rhombohedral Pb₃Si₂ (space group R3̄m), cell parameters taken from Sn₃Si₂; r2SCAN+SOC; density of states within about 0.2 eV of the Fermi energy 0.122 states/eV per atom
Cd4Hg2SSe5 (space group P3m1); GGA-PBEsol; atomic volume 27.8 A^3/atom
tetragonal SrTiPt₂Sn (space group I4̄m2); r²SCAN; density of states within about 0.2 eV of the Fermi energy 0.696 states/eV per atom
rhombohedral NiSnF₆ (space group R3̄), -3% uniaxial strain parallel to [0001]; LAK; magnetization M 0.25 Bohr magnetons per atom
orthorhombic SrGa₄ (space group Fmmm); BEEF-vdW (remark: doubtful); density of states within about 0.4 eV of the Fermi energy 0.263 states/eV per atom
orthorhombic Mn₂OsSi (space group Pmmm); optB86b-vdW (remark: doubtful); density of states within about 0.2 eV of the Fermi energy 0.594 states/eV per atom; average vF 2.520 10⁵ m/s; DOS spin polarization near EF 77.19 %; largest on-site spin moment 2.618 Bohr magnetons
tetragonal TiMg (space group P4/nmm); PET-MAD-S 1.6 (machine-learned potential); atomic volume 19.7 A^3/atom
trigonal Rh₂In₃ (space group P3̄m1), -2.4% uniaxial strain parallel to [0001]; HISS (remark: without LO-TO splitting); highest optical phonon frequency at Γ 222 1/cm
AgPtCuAl (space group Pmmm); GGA-PBEsol; density of states within about 0.2 eV of the Fermi energy 0.371 states/eV per atom; average vF 6.971 10⁵ m/s; polycrystalline shear modulus in the Voigt-Reuss-Hill approximation 50.02 GPa; Young's modulus (Voigt–Reuss–Hill average) 136.7 GPa; Poisson's ratio (Hill) 0.367; vL (polycrystal) 4.540 km/s
tetragonal MgSc₂ZrO (space group P4/mmm); r²SCAN; atomic volume 17.9 A^3/atom
RhPt4Au4 (space group I4/mmm); HSE06; enthalpy of formation 0.08 eV atom⁻¹
tetragonal lanthanum orthoarsenate (space group I4₁/a); GGA-PBEsol; lowest zone-center optical phonon frequency (negative if imaginary) 111.4 1/cm; mean clamped-ion dielectric constant 4.095; orientationally averaged refractive index in the long-wavelength limit 2.023; optical birefringence (extraordinary minus ordinary) -0.016
tetragonal Ir₅Al₄Ge (space group P4/mmm); GGA-PBEsol; length of lattice vector a 2.935 Å; crystal density 13.93 g/cm³; nearest-neighbor distance averaged over all atoms 2.599 Å; minimum first-shell distance around Al 2.581 Å; distance from aluminum to the furthest atom in its first coordination sphere 3.264 Å
tetragonal Ba₂AuAlO₄ (space group P4/mmm); MACE-MPA-0 (machine-learned potential); elastic stiffness constant C44 31.93 GPa; Poisson's ratio (Hill) 0.306; vL (polycrystal) 4.533 km/s; transverse wave speed cT in a polycrystalline solid 2.399 km/s; Debye temperature (elastic) 315.1 K
orthorhombic palladium monosilicide; r²SCAN; length of lattice vector a 5.569 Å; unit cell dimension b 3.454 Å; unit-cell edge length c 6.139 Å; crystal density 7.565 g/cm³; nearest-neighbor distance averaged over all atoms 2.437 Å; minimum first-shell distance around Si 2.437 Å; vs measured: a = 5.65, b = 3.4, c = 6.15 Å (powder, X-ray diffraction, on the paper's own axes), density 7.69 g/cm³
trigonal Ga₂AlPSb₂ (space group P3m1); SCAN; calculated smallest valence-to-conduction band gap at the same k-point 0.405 eV
monoclinic ordered Ba₂Se₀.₅S₂.₅ (space group Cm); r2SCAN+D3(BJ)-ATM (remark: without LO-TO splitting); highest optical phonon frequency at Γ 427 1/cm
Cu3ZnN (space group Pm-3m); r²SCAN; density of states within about 0.2 eV of the Fermi energy 0.407 states/eV per atom; polarization-averaged intraband plasma energy 4.590 eV; bulk resistivity × MFP, directional mean 13.75 10⁻¹⁶ Ω m²
tetragonal ordered Ge₀.₃₇₅Si₀.₆₂₅ (space group P4̄m2), (110) biaxial strain, ε = +2.4%; rev-vdW-DF2; energy difference ΔE with respect to the unstrained lattice 10.87 meV per atom; average in-plane stress (tensile positive) 3.273 GPa
cadmium thiogallate (CdGa₂S₄); B1WC; calculated energy gap 3.22 eV; vs measured: band gap 3.4 eV (indirect, optical absorption)
Ga2Al2N3As (space group P3m1), +2% biaxial strain in the (0001) plane; HSE06; atomic volume 13.6 A^3/atom
cubic Sc₆Al₂O (space group Fm3̄m); SevenNet-0 (machine-learned potential); vL (polycrystal) 6.658 km/s; transverse wave speed cT in a polycrystalline solid 3.304 km/s; Debye temperature (elastic) 416.5 K
CdZn3Se4 (space group P-4m2); Stillinger-Weber (force field); atomic volume 23.9 A^3/atom
CdMg3ZnS2Te3 (space group Cm); GGA-PBEsol (remark: doubtful); static k value 9.3